Simulation summary

Q: What does rSCAN give for triclinic Ga<sub>2</sub>Al<sub>2</sub>PSb<sub>3</sub> (P1) (P1 ordered phase, 42% dissimilar pairs)?
A: The calculated band gap is 0.7 eV.

Task: estimate the MACE-MPA-0 (machine-learned potential) result for monoclinic K<sub>2</sub>YAsO<sub>4</sub> (P2/m).
Answer: shear modulus (Hill average) 47.62 GPa, Young's modulus (Hill average) 119.3 GPa, Poisson's ratio (Hill average) 0.253, longitudinal speed of sound in a polycrystal 5.946 km/s, transverse speed of sound in a polycrystal 3.420 km/s and elastic Debye temperature 452.5 K

Task: estimate the rVV10 result for triclinic C<sub>18</sub>H<sub>4</sub>F<sub>4</sub>N<sub>4</sub>Te<sub>4</sub> (P-1).
Answer: bulk modulus 15 GPa

Q: What does r²SCAN+D3(BJ) give for monoclinic C<sub>6</sub>F<sub>4</sub>Br<sub>2</sub> (P2<sub>1</sub>/c)?
A: The energy of formation is -0.6 eV per atom.

Q: What does GGA-PBEsol give for B2 CoFe (Pm-3m)?
A: The net moment is 2.2 μB per atom.
Experimentally, it has a net moment of 2.42 μB/atom (at room temperature, by vibrating sample magnetometry, on an annealed powder).

Q: What does HSE give for tetragonal AgCuCdSiTe<sub>4</sub> (I-4)?
A: The calculated smallest direct gap is 1.156 eV.

Task: estimate the rev-vdW-DF2 result for hexagonal CuIn<sub>2</sub>S<sub>4</sub> (P6<sub>3</sub>mc).
Answer: net moment 0.0 μB per atom

Task: estimate the HSE result for MgCd6S7 (R3m).
Answer: volume 25 Å³ per atom

Task: estimate the PET-OMAD-S (machine-learned potential) result for tetragonal BeMg<sub>3</sub>S<sub>4</sub> (I-42m).
Answer: volume 20 Å³ per atom

Task: estimate the rev-vdW-DF2 result for V5S4Se6 (P3m1) (-1.2% uniaxial strain along [1-100]).
Answer: volume 18 Å³ per atom

Q: What does PET-MAD-S 1.6 (machine-learned potential) give for orthorhombic Ga<sub>3</sub>Se<sub>2</sub>S (Immm)?
A: The energy of formation is -0.4 eV per atom.

Q: What does MACE-MPA-0 (machine-learned potential) give for orthorhombic VWAs<sub>2</sub> (Pmc2<sub>1</sub>)?
A: The shear modulus (Hill average) is 93.75 GPa, the Young's modulus (Hill average) is 237.6 GPa, the Poisson's ratio (Hill average) is 0.267, the longitudinal speed of sound in a polycrystal is 5.413 km/s, the transverse speed of sound in a polycrystal is 3.050 km/s and the elastic Debye temperature is 402.2 K.